Compound & Symmetry & Case & Functional & Remark & Top optical phonon [cm⁻¹] & measured \\
\hline
Al4P2AsSb & Pmm2 & - & PET-OMAD-S+D3(BJ) (machine-learned potential) & without LO-TO splitting & 415 & - \\
SnS2 & R-3m & -1.6% biaxial strain in the (0001) plane & r2SCAN+D3(BJ) & without LO-TO splitting & 374 & unstrained SnS2 (P-3m1): highest zone-centre phonon = 339 cm⁻¹ (single crystal, room-temperature far-infrared reflectivity) \\
orthorhombic AgAuLa4Mg6 & Fmm2 & - & DFT-PBEsol & without LO-TO splitting & 263 & - \\
tetragonal AlAs4BGa2 & P-42m & - & PET-OMAD-S (machine-learned potential) & without LO-TO splitting & 515 & - \\
monoclinic Se3Ta2 & P2_1/m & -2.4% biaxial strain in the (100) plane & MACE-MPA-0 (machine-learned potential) & without LO-TO splitting & 243 & - \\
beta-CSi & - & +1.5% biaxial strain in the (110) plane & DFT-PBEsol & without LO-TO splitting & 774 & unstrained CSi (3C (zinc blende), F-43m): highest zone-centre phonon = 797.5 cm⁻¹ (292 K, FTIR reflectance) \\
triclinic AuF6Zr & P-1 & - & rVV10 & without LO-TO splitting & 580 & - \\
tetragonal BeMnO4Zn2 & I-42m & -0.8% uniaxial strain along [110] & DFT-r2SCAN & without LO-TO splitting & 668 & - \\
Hg4STe3 & Pmm2 & - & DFT-PBEsol & without LO-TO splitting & 231 & - \\
tetragonal AlCu2GaS4 & I-4 & - & DFT-r2SCAN & without LO-TO splitting & 437 & - \\
monoclinic S5SeTi2Zr & Cm & on the lattice of ZrSn2S5Se & r2SCAN+rVV10 & without LO-TO splitting & 340 & - \\
tetragonal AlCY2Zn & P4/mmm & - & DFT-HSE06 & without LO-TO splitting & 824 & - \\
monoclinic AlAs2Ga3InSb3 & Cm & at 6 GPa & PET-MAD-S 1.6 (machine-learned potential) & without LO-TO splitting & 366 & - \\
monoclinic PbSe2Zn & Cm & on the lattice of CdZnSe2 & DFT-PBEsol & without LO-TO splitting & 264 & - \\
cubic Au3Rh & Pm-3m & - & DFT-HSE06 & without LO-TO splitting & 176 & - \\
orthorhombic AlS4W & Cmmm & +3.6% shear strain between [100] and [001] & DFT-r2SCAN & without LO-TO splitting & 452 & - \\